Within LDA, monoclinic LaSO3Cl in P2_1/m is found to have a formation energy of -2.4 eV per atom.
Within LDA, rhombohedral Ga2SnSiSe2 in R3m (remark: doubtful: it includes the strain energy of another functional's geometry) is found to have a formation energy of -0.2 eV per atom.
Within PBEsol, rhombohedral NaSrTeI in R3m is found to have a formation energy of -1.5 eV per atom.
cubic HfNi3 in Pm-3m was studied in LDA, where its formation energy equals -0.6 eV per atom. Measurements on HfNi3 (P63/mmc) find a formation enthalpy of -200 kJ/mol, or -0.52 eV per atom.
Within LDA, IrBiTe in Pca21 (remark: doubtful: it includes the strain energy of another functional's geometry) is found to have a formation energy of -0.2 eV per atom.
Within PET-OMat-S (machine-learned potential), L12 Ni3Si is found to have a formation energy of -0.4 eV per atom. In the lab, it shows a formation enthalpy of -149.1 kJ/mol (298 K).
Within HSE06, orthorhombic YCoSn2 in Cmcm is found to have a formation energy of -0.4 eV per atom.
Within revTPSS, orthorhombic B3As2Sb in Imm2 (remark: doubtful: it includes the strain energy of another functional's geometry) is found to have a formation energy of 0.2 eV per atom.